With HSE06@PBE, we obtain for orthorhombic GeHfO$_4$ (Cmmm) (-0.8% uniaxial deformation along [001]) a calculated E$_{gap}$ of 3.21 eV.
Calculations on cubic CdPt$_3$ (Pm$\bar{3}$m) with r2SCAN+rVV10 yield a calculated E$_{gap}$ of 0.00 eV.
With PBEsol, we obtain for cubic Cu$_3$TaSe$_4$ (P$\bar{4}$3m) a calculated E$_{gap}$ of 1.55 eV. In experiments on Cu3TaSe4 (P-43m), the band gap is 2.35 eV.
Calculations on Li5NCl2 (R-3m) (at 12 GPa) with revPBE yield a calculated E$_{gap}$ of 1.93 eV.
With HSE03, we obtain for trigonal AlPO$_4$ (P3$_1$21) (using the FePO$_4$ cell parameters) a calculated E$_{gap}$ of 6.85 eV. In experiments on unstrained AlPO4 (phase not stated), the optical gap is 8.1 eV.
With PBEsol, we obtain for tetragonal Zn$_2$SSe (P$\bar{4}$m2) a calculated E$_{gap}$ of 1.55 eV.
With HSE06, we obtain for monoclinic InAl$_3$As$_4$ (Cm) (+1% uniaxial deformation along [001]) a calculated E$_{gap}$ of 1.96 eV.
Calculations on SnSSe (P-3m1) with r2SCAN+D3(BJ) yield a calculated E$_{gap}$ of 1.23 eV. In experiments on SnSSe (alloy, P-3m1), the band gap is 1.59 eV (nanostructure, diffuse reflectance).
With PBE+D3(BJ), we obtain for trigonal InAl$_2$As$_3$ (P3m1) a calculated E$_{gap}$ of 0.87 eV.
Calculations on TiCrN2 (P2/m) (+1.5% shear strain between [001] and [010]) with PBEsol yield a calculated E$_{gap}$ of 0.00 eV.
With GW (G0W0 from PBE), we obtain for 3R-MoS2 (R3m) a calculated E$_{gap}$ of 1.14 eV.
With LDA, we obtain for trigonal WCrS$_2$Se$_2$ (P3m1) (shear strain of +3.38% between the [11$\bar{2}$0] and [0001] directions) (remark: doubtful: the gap is so narrow that the bands may be crossed or inverted) a calculated E$_{gap}$ of 0.06 eV.
With PBE0@PBE, we obtain for orthorhombic GaAl$_4$P$_5$ (Imm2) (-1% uniaxial deformation along [010]) a calculated E$_{gap}$ of 2.81 eV.
Calculations on FePt (R-3m) with vdW-DF-C09 yield a calculated E$_{gap}$ of 0.00 eV. Experimentally, FePt (P4/mmm) has a band gap of 0 eV (metallic, no gap).
Calculations on PbSb2O6-type SrSb$_2$O$_6$ with PBE+D3(BJ) yield a calculated E$_{gap}$ of 2.39 eV. In the lab, it shows a band gap of 5.0 eV (powder, optical).
Calculations on a 2D sheet of AsBi3SSeTe4 (in the unit cell of Bi3SbSeSTe4) with PBE+D3 yield a calculated E$_{gap}$ of 0.69 eV.
Calculations on rhombohedral Sb$_2$S$_3$ (R$\bar{3}$m) with GW (G0W0 from PBEsol) yield a calculated E$_{gap}$ of 0.39 eV. In experiments on Sb2S3 (antimonite, Pnma), the band gap is 1.7 eV.
Calculations on Rh2CdSn (Fm-3m) (at 5 GPa) with PBEsol yield a calculated E$_{gap}$ of 0.00 eV.
Calculations on orthorhombic Sc$_2$ZrAs$_2$Se$_2$ (Pmmm) (ε$_{biax}$ = +1% in the (001) plane) with LDA yield a calculated E$_{gap}$ of 0.00 eV.
With PBEsol, we obtain for tetragonal SrPBr (I4mm) (using the SrPCl cell parameters) a calculated E$_{gap}$ of 0.00 eV.
Calculations on TaN (P-62m) (+1.5% biaxial strain in the (10-10) plane, other dimensions held) with LDA yield a calculated E$_{gap}$ of 0.00 eV. Experiment gives unstrained TaN (ε, hexagonal, P-62m) a band gap of 0 eV (a metal, no gap).
Calculations on monoclinic SnGe$_5$N$_8$ (Pm) (ε$_{biax}$ = -1.2% in the (001) plane) with PBEsol yield a calculated E$_{gap}$ of 1.61 eV.
With LDA, we obtain for LaScSb2O6 (R3m) a calculated E$_{gap}$ of 3.06 eV.
With PBEsol, we obtain for orthorhombic HfSnO$_2$S$_2$ (Cmmm) (at p = 16 GPa) a calculated E$_{gap}$ of 0.00 eV.
Calculations on hexagonal Ge$_3$Si$_3$N$_8$ (P$\bar{6}$) (ε$_{biax}$ = +1.6% in the (0001) plane) with revPBE yield a calculated E$_{gap}$ of 3.07 eV.
With PBE, we obtain for orthorhombic Fe$_{14}$CoNi (Cmmm) a calculated E$_{gap}$ of 0.00 eV.
Calculations on orthorhombic Ba$_2$OCl$_2$ (Ibam) with PBE0@PBE yield a calculated E$_{gap}$ of 5.38 eV.
With rSCAN, we obtain for B1 InN a calculated E$_{gap}$ of 0.48 eV. Experimentally, InN (phase not stated) has a band gap of 0.7 eV (typical value).
With r2SCAN, we obtain for orthorhombic HfSnO$_4$ (Cmmm) (ε$_{biax}$ = +2% in the (001) plane) a calculated E$_{gap}$ of 2.62 eV.
Calculations on diamond cubic Si with RPBE yield a calculated E$_{gap}$ of 0.70 eV. As measured, it has a band gap of 1.12 eV (cubic, 298 K).
With PBEsol, we obtain for tetragonal BaLaCuBO$_5$ (P4bm) a calculated E$_{gap}$ of 0.00 eV.
With PW91, we obtain for hexagonal TaWSe$_4$ (P$\bar{6}$m2) a calculated E$_{gap}$ of 0.00 eV.